Calculated properties

1. HfSnO4 in Cmmm: r²SCAN Debye temperature from elastic wave velocities 517.9 K
2. RbAlAsH in P63mc, on the lattice of RbAlPH: GGA-PBEsol Debye temperature from elastic wave velocities 315.0 K
3. CsIrS2 in R3m: optB88-vdW Debye temperature from elastic wave velocities 281.5 K
4. Ti15Cd6Bi2As in Fmmm: GGA-PBEsol Debye temperature from elastic wave velocities 296.4 K
5. sodium titanium disulfide (NaTiS2) in P-3m1: r²SCAN Debye temperature from elastic wave velocities 470.2 K
6. MnCr2Co5 in Cmmm: GGA-PBEsol Debye temperature from elastic wave velocities 667.6 K
7. Cd2HfZrN4 in P2/m, on the lattice of Mg2HfZrN4: HISS+SOC Debye temperature from elastic wave velocities 543.3 K
8. W2Ru5Co in Amm2: GGA-PBEsol Debye temperature from elastic wave velocities 493.4 K
9. La4TaAs2Te in P2/m: r²SCAN Debye temperature from elastic wave velocities 211.6 K
10. LiNbO3-type magnesium titanate: GGA-PBEsol Debye temperature from elastic wave velocities 709.2 K [measured: MgTiO3 (R-3): Debye temperature 687 K (from elastic constants, from the density and sound velocities measured by Liebermann)]
11. uranium monobismuthide (UBi) in Pm-3m: GGA-PBEsol Debye temperature from elastic wave velocities 152.5 K
12. SrNbNO2 in P4mm: PET-MAD-S 1.6 (machine-learned potential) Debye temperature from elastic wave velocities 460.8 K
13. LiMnPO in Pmma: MACE-MPA-0 (machine-learned potential) Debye temperature from elastic wave velocities 308.2 K
14. Ta2Mo5 in C2/m: GGA-PBEsol Debye temperature from elastic wave velocities 401.1 K
15. La3NbO7 in Pnma: r²SCAN Debye temperature from elastic wave velocities 419.2 K
16. BaGeAs2O8 in C2/m: r²SCAN Debye temperature from elastic wave velocities 422.6 K
17. Sr5PbS6 in P-31m: r²SCAN Debye temperature from elastic wave velocities 295.5 K
18. Sc2HfIn in P4/mmm: HSE Debye temperature from elastic wave velocities 302.2 K
19. Au2InSn in R3m: MACE-MPA-0 (machine-learned potential) Debye temperature from elastic wave velocities 95.17 K
20. K5AgO2Se in P4/mmm: WC Debye temperature from elastic wave velocities 238.6 K
21. Na2ZnBr2I2 in P1: r²SCAN Debye temperature from elastic wave velocities 84.21 K
22. V8CrRe in C2/m: GGA-PBEsol Debye temperature from elastic wave velocities 364.1 K
23. In2AlP2As in Cm, on the lattice of In2GaP2As: r²SCAN Debye temperature from elastic wave velocities 331.2 K
24. Ta5WMo6 in Immm: GGA-PBEsol Debye temperature from elastic wave velocities 358.9 K
25. molybdenum diphosphide (MoP2) in C2/m: GGA-PBEsol Debye temperature from elastic wave velocities 618.5 K
26. Al2SnTe in I-42d: GGA-PBEsol Debye temperature from elastic wave velocities 252.0 K
27. Y3Cu4Ge4 in Immm: r²SCAN Debye temperature from elastic wave velocities 411.1 K
28. Na2InGaSe4 in I-4: GGA-PBEsol Debye temperature from elastic wave velocities 151.1 K
29. L21 MnRh2Si: GGA-PBEsol Debye temperature from elastic wave velocities 296.6 K
30. KHI2 in R-3m: AM05 Debye temperature from elastic wave velocities 66.42 K
31. MgBe3S3Se in Pmm2, on the lattice of CdBe3S3Se: r²SCAN Debye temperature from elastic wave velocities 517.3 K
32. MoRuCo in P21/m: GGA-PBEsol Debye temperature from elastic wave velocities 499.4 K